Calculated properties

## barium hexafluorostannate (R-3)
r2SCAN+rVV10 results
atomic volume: 14 Å³/atom

## InGaTe (P3m1)
Ziman's formula (on r2SCAN's electron-phonon coupling, with PBEsol's spin-orbit correction) results
(1/ρ)(dρ/dT) of the phonon-limited resistivity at 300 K in r2SCAN with any SOC correction: 0.341 % per K

## orthorhombic perovskite SrNbO3
DFT (r2SCAN) results
ΔR between polarizations at 633 nm: 5 points
average interband ε_2 from 800 to 2500 nm: 0.3
average C_abs/V of a small sphere in water (λ = 700–1350 nm): 51.9 μm² per μm³
average C_abs/V of a small sphere in water (λ = 400–700 nm): 10.2 μm² per μm³

## RuTeSe (P213)
r2SCAN+rVV10, harmonic results
one-dimensional root-mean-square displacement of tellurium at 298 K from dispersion-corrected r2SCAN: 0.0574 Å

## Cu2CdSnTeSe3 (Cm)
r2SCAN+rVV10 results
remark: without scattering by electrons
κ_L along a at 300 K (BTE, r2SCAN): 4.29 W/mK
lattice thermal conductivity along the b axis at 300 K (BTE, r2SCAN): 4.29 W/mK
κ_L along c at 300 K (r2SCAN-BTE): 3.85 W/mK
average lattice thermal conductivity κ_L at 300 K without isotope scattering (Boltzmann transport equation, r2SCAN): 4.11 W/mK
max. principal κ_L (300 K, BTE, r2SCAN): 4.29 W/mK

## Na3Ag4Sb4 (Immm), (015) face
r2SCAN+rVV10 results
E_surf: 0.6 J m⁻²

## tetragonal Ba2YCu3O6 (P4/mmm)
r2SCAN+U results
atomic volume: 15 Å³/atom
expt.: volume 14.75 Å³/atom (diffraction)

## ZnGeTeO6 (P312)
DFT (r2SCAN) results
E_f: -1.4 eV atom⁻¹

## CaZnGa4 (Cmcm), start: r²SCAN
G₀W₀@r2SCAN results
G0W0 electron lifetime at 2 eV: 13.6 fs
G₀W₀ IMFP for 2 eV electrons: 8.4 nm
G0W0 hole lifetime at 2 eV: 11.9 fs
inelastic mean free path (IMFP) of 2 eV holes from G₀W₀: 8.6 nm
G₀W₀ IMFP for 5 eV electrons: 1.1 nm

## Li6Sr5 (Cmmm), (131) face
DFT (PBEsol) results
E_surf: 0.4 J m⁻²

## Sr3GaN3 (P63/m)
DFT (r2SCAN) results
atomic volume: 19 Å³/atom
expt.: volume 19.25 Å³/atom (235 K, diffraction)

## HgGa4Sb4Te (R3m)
HSEsol results
computed lowest direct bandgap: 0.60 eV
computed E_g^SOC: 0.32 eV
ρ: 6.24 g/cm^3
E_compound − E_competing phases: 6 meV per atom

## Lu3AlN2 (P63/mmc)
DFT (r2SCAN) results
magnetic moment: 0.0 μB/atom

## Dy3GaS6 (Cmc21)
r2SCAN+rVV10 results
maximum acousto-optic figure of merit M_2 for longitudinal waves: 8.97 10⁻¹⁵ s³/kg
Brillouin figure (n⁷p²/ρv)_max: 452.8 10⁻⁹ m² s/kg
mean refractive index change per unit pressure: 10.61 10⁻³ per GPa
maximum stress-optic constant C: 5.94 per TPa

## Ba3Sc4O9 (R-3m), gap: G0W0
r2SCAN with the gap of G₀W₀@r2SCAN, with independent particles results
maximum principal long-wavelength index of refraction: 2.01
WDD single-effective-oscillator energy E_o: 9.7 eV

## Tb3P2S (Immm)
linear response in r2SCAN results
electron-phonon coupling constant: 0.23

## DyIr2Si2 (P4/nmm), (201) face
DFT (r2SCAN) results
WF: 4.2 eV

## Sr3TaAs3O (Pnma)
hybrid DFT (HSE06) results
computed lowest direct bandgap: 1.91 eV
ρ: 5.07 g/cm^3
E_compound − E_competing phases: -65 meV per atom

## Ta3Al (Pm-3n)
DFT (r2SCAN) results
Fermi velocity (RMS average): 3.21 10⁵ m/s
plasma frequency for light polarized along a: 4.60 eV
ħω_p,b: 4.60 eV
c-axis plasma energy ħω_p: 4.60 eV

## Tc2Al (I4/mmm), wavelength: 350, thickness: 10
DFT (PBEsol) results
minimum plasma energy over polarizations: 4.31 eV
median-to-maximum ratio of the plasma frequencies along the three principal axes: 1
reflectivity at 350 nm: 67 %
plasmonic quality factor −ε_1/ε_2 at 350 nm: 0.40
CIE L*: 80
a*: 1

## LaAgZnAs2 (P2/m)
hybrid DFT (HSE06) results
computed lowest direct bandgap: 0.80 eV

## CaZnTeSe (P3m1)
r2SCAN+rVV10 results
E_f: -1.3 eV atom⁻¹

## ScHfSi2 (Amm2)
DFT (r2SCAN) results
atomic volume: 17 Å³/atom

## YZrNi2 (P21/m)
DFT (r2SCAN) results
magnetic moment: 0.0 μB/atom

## Ag2CdSiTe4 (I-42m)
r2SCAN+rVV10 results
average sound velocity v_m: 1.73 km/s
maximum sound velocity over all directions: 3.55 km/s
min. single-crystal sound speed (all directions): 1.23 km/s
polycrystalline acoustic impedance: 19.6 MRayl
Cahill's glass limit of the phonon thermal conductivity at 300 K: 0.35 W/mK

## ScHf3 (P63/mmc), (10-11) face
DFT (r2SCAN) results
E_surf: 2.0 J m⁻²

## Y2NiGe6 (Amm2)
DFT (r2SCAN) results
atomic volume: 19 Å³/atom

## In2AlN3 (Cmc21)
hybrid DFT (HSE06) results
E_f: -0.4 eV atom⁻¹

## Li2HgGeO4 (Pmn21)
hybrid DFT (HSE06) results
computed lowest direct bandgap: 3.35 eV
computed E_g^SOC: 2.85 eV
ρ: 6.11 g/cm^3
E_compound − E_competing phases: 5 meV per atom

## Ba2CeCu4O8 (Cmmm)
r2SCAN+U results
rigidity modulus: 51 GPa
Young's modulus E: 135 GPa

## Mg3Se2S (P-3m1), temperature: 300
DFT (r2SCAN) results
κ_L along c at 300 K (r2SCAN-BTE): 4.66 W/mK

## Mg2GaSbN4 (Pmn21)
DFT (r2SCAN) results
computed band gap E_g: 1.9 eV